Computed values

## gray As
r²SCAN+rVV10 results
computed E$_{g}$: 0.00 eV
lab value: As (Cmce): band gap 0.29 eV (quoted from a scanning tunnelling study)

## cubic SrTiO3 (Pm-3m), +0.5% uniaxial strain along [111]
LDA results
lattice constant a: 3.857 Å
crystallographic density D$_{x}$: 5.309 g/cm3
nearest-neighbor distance averaged over all atoms: 2.087 Å
minimum first-shell coordination distance d$_{min}$ of Ti: 1.929 Å
distance from titanium to the furthest atom in its first coordination sphere: 1.929 Å
strain averaged over the two transverse directions: -0.126 %
lab value: unstrained SrTiO3 (Pm-3m): density 5.13 g/cm³ (synthetic); unstrained SrTiO3 (cubic perovskite, Pm-3m): a = 3.905 Å (single crystal, XRD)

## Bi2ScAlO6 (P4/mmm), at 3 GPa
PBEsol results
relative volume change: -1.598 %

## In3SbP2 (I-4m2), -0.5% biaxial strain in the (110) plane
WC results
remark: without LO-TO splitting
highest optical phonon frequency at Γ: 301 cm-1
lab value: In3SbP2 (alloy, F-43m): highest zone-centre phonon 295 cm⁻¹ (film, room-temperature Raman scattering)

## CGe$_{2}$Si$_{2}$Sn (P3m1), under 10 GPa pressure
rSCAN results
near-Fermi-level density of states (DOS, window half-width ≈ 0.4 eV): 0.117 states/eV per atom

## Te$_{2}$W, 2D sheet, ΔL/L$_{0}$ = +1.6% along the in-plane direction orthogonal to a shortest lattice vector, other dimensions clamped
CHGNet 0.3.0 (machine-learned potential) results
lowest optical phonon frequency at Γ (imaginary shown as negative): 81.33 cm-1

## CN$_{2}$NbW$_{2}$ (P$\bar{6}$m2), -2.4% equibiaxial strain in (0001)
PBEsol results
(0001) out-of-plane strain: 1.190 %

## diamond-cubic Ge
r²SCAN results
G$_{VRH}$: 54.99 GPa
VRH Young's modulus: 131.7 GPa
elastic constant C$_{11}$: 127.3 GPa
elastic constant C$_{12}$: 45.02 GPa
elastic constant C$_{44}$: 66.76 GPa
lab value: shear modulus 54.5 GPa (isotropic aggregate from single-crystal data), Young's modulus 129 GPa, C11 128.9 GPa (cubic, single crystal), C12 48 GPa (cubic, single crystal, 298 K), C44 66.7 GPa (cubic, single crystal)

## B2 BeCo
HSE06 results
magnetic moment: 0.01 Bohr magnetons per atom

## Na5LiF6 (P-3m1)
PBE results
lattice constant a: 3.260 Å
c: 16.05 Å
crystallographic density D$_{x}$: 2.650 g/cm3
nearest-neighbor distance averaged over all atoms: 2.299 Å

## tetragonal P$_{2}$Zn$_{3}$
HSE06 results
computed E$_{g}$: 1.17 eV
lab value: band gap 1.5 eV (tetragonal, direct)

## hcp Ag
PBEsol results
V/N: 16.7 Å^3/atom
lab value: volume 17.81 Å³/atom (diffraction)

## Al$_{6}$Ru$_{3}$Ti (Amm2), under 5 GPa pressure
PET-OMat-S (machine-learned potential) results
V/N: 14.0 Å^3/atom

## Cs$_{2}$O$_{12}$SrV$_{4}$ (P4/mmm), +1.5% uniaxial deformation along [001]
GLLB-SC results
conduction-band effective mass: 3.25 m0

## AlO$_{4}$Ta (P2/c)
PBEsol results
V/N: 10.0 Å^3/atom
lab value: AlO4Ta (C2/m): volume 11.73 Å³/atom (diffraction)

## AgBiEu (P6$_{3}$/mmc), (0001) plane strained biaxially by +3%, remaining dimensions unchanged
PBEsol results
remark: doubtful
near-Fermi-level density of states (DOS, window half-width ≈ 0.2 eV): 0.816 states/eV per atom
degree of spin polarisation around E$_{F}$: 84.75 %

## Ag$_{3}$NbS$_{4}$ (P$\bar{4}$3m)
GW (G0W0 from PBE) results
computed E$_{g}$: 2.64 eV

## HfMoN$_{2}$ (P$\bar{6}$m2), under 6 GPa pressure
LAK results
computed E$_{g}$: 0.00 eV

## Ge$_{2}$S$_{5}$SbSc (P3m1)
PBEsol results
remark: doubtful: it includes the strain energy of another functional's geometry
formation energy from the elements: -0.73 eV atom⁻¹

## Mn6Pt5Cu (Pmmm)
PBEsol results
computed E$_{g}$: 0.00 eV

## HfSe$_{4}$Zr, 2D sheet
LDA results
EA: 5.38 eV

## AlAuI$_{6}$K$_{2}$ (P4/mmm)
PBE results
near-Fermi-level density of states (DOS, window half-width ≈ 0.2 eV): 0.088 states/eV per atom

## rock-salt AgCl (Fm-3m), +0.75% uniaxial strain along [110]
MACE-MPA-0+D3(BJ) (machine-learned potential) results
V/N: 21.1 Å^3/atom
lab value: unstrained AgCl (Fm-3m): volume 21.33 Å³/atom (diffraction)

## GaAlPBi (Pmm2)
LDA results
V/N: 25.2 Å^3/atom

## CdMg$_{3}$O$_{4}$ (Pm$\bar{3}$m), -1% equibiaxial strain in (001)
PBEsol results
conduction-band effective mass: 0.26 m0

## zinc-blende InP (F$\bar{4}$3m), +0.5% equibiaxial strain in (001)
Vashishta (force field) results
V/N: 25.4 Å^3/atom
lab value: unstrained InP (F-43m): volume 25.27 Å³/atom (diffraction)

## AlN$_{4}$Sc$_{2}$Y (Cm)
PBEsol results
remark: doubtful: the gap is so narrow that the bands may be inverted
direction-averaged hole mass m$_{h}$ (harmonic mean): 0.419 m0

## δ2-MoN, -1% uniaxial deformation along [1$\bar{1}$00]
PBE results
elastic strain energy: 1.555 meV/atom
uniaxial stress σ (positive in tension): -4.770 GPa

## HfN$_{5}$Ti$_{2}$V$_{2}$ (R3m), +0.8% equibiaxial strain in (0001)
PBE results
lattice constant a: 3.048 Å
c: 36.42 Å
crystallographic density D$_{x}$: 7.585 g/cm3
nearest-neighbor distance averaged over all atoms: 2.126 Å
minimum first-shell coordination distance d$_{min}$ of V: 2.091 Å
distance from vanadium to the furthest atom in its first coordination sphere: 2.117 Å

## HfMoCN (R3m)
PBE results
crystallographic density D$_{x}$: 11.15 g/cm3
nearest-neighbor distance averaged over all atoms: 2.201 Å
lattice constant a: 3.162 Å
c: 15.50 Å
average distance from the Hf site to its 6 nearest neighbors: 2.246 Å

## F$_{2}$O$_{2}$W (Pmc2$_{1}$), -2% equibiaxial strain in (100)
LDA results
computed direct band gap: 2.563 eV

## rock-salt LuS, -1% equibiaxial strain in (110)
PBEsol results
crystallographic density D$_{x}$: 9.295 g/cm3
nearest-neighbor distance averaged over all atoms: 2.627 Å
minimum first-shell coordination distance d$_{min}$ of S: 2.627 Å
distance from sulfur to the furthest atom in its first coordination sphere: 2.653 Å
(110) out-of-plane strain: 0.963 %